Computed values

Th2NiC2 (I4/mmm) by r2SCAN => e-ph-limited resistivity at 300 K, minimised over current direction 20.99 μΩ cm, electrical resistivity anisotropy ratio (max/min) 1.62, phonon-limited resistivity at 77 K from the Ziman formula (r2SCAN) 2.62 μΩ cm, temperature coefficient of the phonon-limited resistivity at 300 K in r2SCAN 0.444 % per K, r2SCAN Drude scattering time τ at 300 K 29.6 fs, r2SCAN plasma frequency 2.42 eV
Mo3Tc4RuAl2 (P4/mmm) by PBEsol => magnetic moment 0.00 Bohr magnetons per atom
cubic barium tin oxide (Pm-3m), temperature: 300, grain: 20 by r2SCAN => lattice contribution to the thermal conductivity at 300 K, maximized over direction (Boltzmann equation, r2SCAN functional) 8.71 W m-1 K-1, isotopically pure average lattice thermal conductivity at 300 K (r2SCAN, BTE) 8.81 W m-1 K-1, τ_4ph⁻¹/τ_tot⁻¹ for heat-carrying modes (r2SCAN-BTE, T = 300 K) 11.5 %, Λ50 at 300 K (phonon BTE, r2SCAN) 16.2 nm, κ_lat along the a axis at 300 K from the phonon Boltzmann equation in r2SCAN 8.71 W m-1 K-1, lattice thermal conductivity along the b axis at 300 K (BTE, r2SCAN) 8.71 W m-1 K-1 [expt.: thermal conductivity 9.7 W/(m K) (cubic, ceramic, 298 K)]
HgAuTe5 (R3m) by r²SCAN+rVV10 => density ρ 8.83 g/cm³, energy relative to the most stable decomposition products 82 meV/atom, atomisation energy per atom 2.43 eV per atom, density of states at the Fermi level 0.47 per eV per atom
Na13Sc2As3 (P-3m1) by r2SCAN => density ρ 1.66 g/cm³, energy relative to the most stable decomposition products 125 meV/atom, atomisation energy per atom 2.06 eV per atom, density of states at the Fermi level 0.42 per eV per atom
Lu2Si2O7 (C2/m), temperature: 300 by Boltzmann equation in the hybrid HSE06 => average lattice thermal conductivity at 300 K from the Boltzmann transport equation (HSE06) 9.61 W m-1 K-1, lowest directional lattice thermal conductivity at 300 K from the Boltzmann transport equation with HSE06 7.73 W m-1 K-1, κL anisotropy (max/min) at 300 K from the HSE06 phonon BTE 1.49, HSE06-BTE average phonon linewidth normalized by frequency at 300 K 1.58 %, ratio of coherences' conductivity κC to total lattice thermal conductivity at 300 K (Boltzmann equation, HSE06) 2.18 % [expt.: thermal conductivity 8.7 W/(m K) (polycrystal, 295 K, steady-state thermoreflectance)]
aluminium oxide (R3m) by HSE06 => cell volume per atom 9.0 Å³ per atom [expt.: Al2O3 (R-3c): volume 8.47 Å³/atom (diffraction)]
ZrSnO4 (Pmmm) by HSE06 => cell volume per atom 12.4 Å³ per atom
Cu6ThO8 (Fm-3m) by r²SCAN+U => rigidity modulus 41 GPa, Young's modulus E 113 GPa
NbRuP (F-43m) by HSE06 => cell volume per atom 16.1 Å³ per atom
ThZr2GeO8 (Cm) by r2SCAN => cell volume per atom 12.2 Å³ per atom
PbThMo10Re2Se4S12 (P-1) by HSE06 => theoretical band gap 1.53 eV